[revPBE] CuCl [Fm-3m]: mean atomic volume = 18 Å3/atom; vs measured: CuCl (P63mc): volume = 21.25 Å³/atom (diffraction)